According to SevenNet-0 (machine-learned potential), HfTiN2 [#187] has a bulk modulus B of 279 GPa.
At the PET-MAD-S 1.6 (machine-learned potential) level, TlVC2 [#160] shows a bulk modulus B of 122 GPa.
At the MACE-MPA-0 (machine-learned potential) level, BaSrTi2O6 [#225] shows a bulk modulus B of 174 GPa.
At the PBE level, WP [I41md] shows a bulk modulus B of 242 GPa.
At the PBE level, AlGa3N4 [#221] shows a bulk modulus B of 220 GPa.
At the PET-OMat-S (machine-learned potential) level, Li2GdIn [#225] shows a bulk modulus B of 41 GPa.
At the PET-OMat-S (machine-learned potential) level, CdHgZnSe3 [#156] shows a bulk modulus B of 46 GPa.
According to MACE-MPA-0 (machine-learned potential), rock-salt BaS [Fm-3m] has a bulk modulus B of 44 GPa. Experimentally, it has a bulk modulus of 39.42 GPa (powder).